Calculated properties

compound, symmetry, case, method, remark, result, experiment
TaWCoAl6, "P2, No. 3", -, vdW-DF-cx, doubtful: it includes the strain energy of another functional's geometry, ΔH_f -0.1 eV atom⁻¹, -
RbKBrI, "P4/mmm, No. 123", -, GGA-PBEsol, -, ΔH_f -1.7 eV atom⁻¹, -
ZrSnPt2Se8, P1, -, r2SCAN+rVV10, -, harmonic mean of the directional hole effective masses 0.819 m_e; relative energy E_rel (reference: P2/m ordering) -16.93 meV/atom, -
LiAu2, Fd-3m, -, OFR2, -, mean density of states in a window of roughly ±0.2 eV centred on E_F 0.255 states/eV per atom, -
Fe4Cd3Ge, "P4/mmm, No. 123", on the lattice of Fe4Al3Ge, GGA-PBEsol, -, average nearest-neighbor distance 2.433 Å; mean bond length between the Cd site and its 8 nearest neighbours 2.503 Å, -
C4H9NO4Se, "Pc, No. 7", at 1 GPa, HISS, -, computed band gap 5.7 eV, -
C7H5IO2, "P21, No. 4", at 4.5 GPa, r2SCAN+D3(BJ), doubtful, min. H–1NN distance 1.018 Å, -
ScGaNb2O8, "P-1, No. 2", +4.5% biaxial strain in the (010) plane, r²SCAN, -, longest Ga bond length in the first coordination shell 2.090 Å; perpendicular strain ε_⊥ along the (010) normal -3.918 %, -
RbSeO2F, "P21/m, No. 11", -, HSE, -, cell volume per atom 21 Å^3/atom, -
Ba8LaYC10, "P4, No. 75", -, GGA-PBEsol, -, ΔH_f 1.2 eV atom⁻¹, -
TaSi5C6, "P-4m2, No. 115", -, GFN1-xTB (tight binding), -, lowest zone-center optical phonon frequency (negative if imaginary) 98.15 1/cm, -
C2H12F6N6Ti, "C2/m, No. 12", at 4 GPa, PET-OMat-S+D3(BJ) (machine-learned potential), without LO-TO splitting, maximum zone-center phonon frequency (no LO-TO splitting) 3500 1/cm, -
Ba2FePtO6, Fm-3m, +0.8% biaxial strain in the (110) plane, r²SCAN, -, magnetic moment 0.6 Bohr magnetons per atom, -
TiO2, P6222, started as P3221, SevenNet-0+D3(BJ) (machine-learned potential), -, cell volume per atom 20 Å^3/atom, TiO2 (P42/mnm): volume 10.41 Å³/atom (diffraction)
Co3Al2Si, "P4/mmm, No. 123", spins ferromagnetic, GGA-PBEsol, -, mean density of states in a window of roughly ±0.4 eV centred on E_F 0.524 states/eV per atom; spin polarization near the Fermi level 11.17 %; largest local magnetic moment (spin contribution) 0.482 μB, -
Fe6Si, "R-3m, No. 166", at 7.5 GPa, LDA, -, mean density of states in a window of roughly ±0.2 eV centred on E_F 0.877 states/eV per atom; spin polarization near the Fermi level 48.57 %; largest local magnetic moment (spin contribution) 2.255 μB, -
MgMnCl6, "P312, No. 149", -, mTASK, -, magnetic moment 0.4 Bohr magnetons per atom, -
VSn2TaTe7Se, "Pm, No. 6", at 2 GPa, rev-vdW-DF2, -, cell volume per atom 27 Å^3/atom, -
CaScIrPt, "Amm2, No. 38", -, GGA-PBEsol, doubtful, mean density of states in a window of roughly ±0.2 eV centred on E_F 0.390 states/eV per atom; mean magnitude of the group velocity on the Fermi surface 4.645 10⁵ m/s, -
InSnO3, "P-31m, No. 162", -, HSE12, -, "computed direct gap E_g,dir 2.837 eV; median energy of optical excitations 8.282 eV", -
Cr2NiAu, "P4/mmm, No. 123", "+2.4% uniaxial strain along [110], other dimensions held", rev-vdW-DF2, -, computed band gap 0.0 eV, -
Na3CrH6, "C2/m, No. 12", -0.5% biaxial strain in the (001) plane, r²SCAN, -, cell volume per atom 11 Å^3/atom, -
TaAl2, "Fddd, No. 70", -, EAM (force field), -, cell volume per atom 18 Å^3/atom, -
CsSrBr3 (cesium strontium bromide), "P4/mbm, No. 127", -, PBEsol+D3, -, cell volume per atom 38 Å^3/atom, -